Calculated properties

crystal; symmetry; case; theory; remark; result; experiment
gamma-AlH3; -; neutral Al vacancy (V_Al) (site 1 of 2), 48-atom supercell, H-rich conditions; SevenNet-l3i5+D3(BJ) (machine-learned potential); -; formation energy 2.5 eV; -
ordered Ga0.5Al0.5N; -; (11-20)-oriented film, around 8 angstroms thick, outermost gallium swapped out for indium; DFT-PBE; -; ionization potential 5.2 eV; -
PtNiTe2; R3m, No. 160; neutral antisite Te on the Pt sublattice (Te_Pt), 28-atom host supercell, chemical potentials taken from the elemental phases; MACE-MPA-0 (machine-learned potential); doubtful: it includes the strain energy of another functional's geometry; formation energy 1.2 eV; -
Au2O3 (010); Fdd2, No. 43; film thickness 6.4 Å; HSE06@PBE; -; electron affinity 6.3 eV; -
cotunnite-type CaH2; Pnma, No. 62; Cu dopant on a Ca site (Cu_Ca), sublattice concentration 1/8; DFT-PBEsol; doubtful: it includes the strain energy of another functional's geometry; substitution energy 3.5 eV; -
Fe5PtNi4 (110); P4/mmm, No. 123; film thickness 7.2 Å; DFT-PBEsol; -; work function 4.8 eV; -
Ba2ZrMnO6; P4/mmm, No. 123; -; PET-OMat-S (machine-learned potential); not the ground state; "shear modulus (Hill average) 93.46 GPa; Young's modulus (Hill average) 228.2 GPa; elastic constant C11 280.8 GPa; elastic constant C12 82.01 GPa; elastic constant C13 69.68 GPa; elastic constant C33 229.0 GPa"; -
GaAlNP; P3m1; (11-20) surface, 5.3 Å film; DFT (LDA); -; electron affinity 4.7 eV; -
CdGePAs (11-20); R3m, No. 160; film thickness 8.2 Å; DFT-PBE; -; ionization potential 5.1 eV; -
MgSb2O6; P42/mnm, No. 136; -; SevenNet-l3i5 (machine-learned potential); -; volume 12 Å³ per atom; volume 10.97 Å³/atom (diffraction)
LiTlGe (10-10); P63mc, No. 186; film thickness 15.6 Å; DFT-PBE; doubtful: it includes the strain energy of another functional's geometry; surface energy 0.3 J/m²; -
rocksalt KCl; -; -; SevenNet-l3i5 (machine-learned potential); -; volume 33 Å³ per atom; volume 30.94 Å³/atom (diffraction)
ilmenite-type CdTiO3; -; N dopant on an O site (N_O), 8.33% N-doped; DFT-PBEsol; -; "lattice constant a 5.250 Å; lattice constant c 14.91 Å; mean distance from the doped site to its nearest neighbour 1.979 Å; change in volume per atom 0.813 %"; -
collapsed tetragonal CaFe2As2 (100); I4/mmm, No. 139; film thickness 3.9 Å; DFT-PBEsol; doubtful; surface energy 1.5 J/m²; -
AlIn3P2AsSb; Pm, No. 6; -; DFT-r2SCAN; -; "mean distance from In to its 4 nearest neighbours 2.640 Å; mean distance from Al to its 4 nearest neighbours 2.512 Å"; -
ordered Na0.5Li0.5C (100); Imm2, No. 44; film thickness 4.1 Å; DFT-PBE; -; ionization potential 4.7 eV; -
zincblende GaP; -; Sb dopant on a P site (Sb_P), sublattice concentration 1/27; vdW-DF-C09; doubtful: it includes the strain energy of another functional's geometry; substitution energy 1.0 eV; -
Al4AsP3; P-43m; -; GFN1-xTB (tight binding); -; "shear modulus (Hill average) 35.77 GPa; Young's modulus (Hill average) 91.62 GPa; highest zone-centre vibration of the computed cell 379.9 cm⁻¹; energy of mixing from AlAs and AlP in the F-43m structure -21.69 meV/atom; Poisson's ratio (Hill average) 0.281; Vickers hardness (empirical estimate) 5.401 GPa"; -
SnSi7C6Ge2; Pm, No. 6; neutral C vacancy (V_C) (site 5 of 6), 32-atom host supercell, chemical potentials taken from the elemental phases; PET-OMAD-S (machine-learned potential); -; formation energy 2.4 eV; -
Ruddlesden-Popper Ba2PbO4 (001); I4/mmm, No. 139; film thickness 6.6 Å; DFT-PBEsol; -; ionization potential 3.8 eV; -
wurtzite CdS (10-10); -; film thickness 18.2 Å; SCAN; -; calculated smallest direct gap 1.612 eV; bulk CdS (P63mc): band gap 2.4 eV (295 K)
BiInBr6; -; 2D form, biaxial strain ε∥ = +2.4%; DFT-PBEsol; -; electron affinity 4.2 eV; -
TaReS4; Pm, No. 6; -; PBE+D3(BJ); -; volume 18 Å³ per atom; -
Li3Sb; P63/mmc; (11-20) surface, 6.8 Å film; HSE06@PBE; -; electron affinity 3.1 eV; Li3Sb (hexagonal, P63/mmc): electron affinity 2.9 eV (n-type photocathode)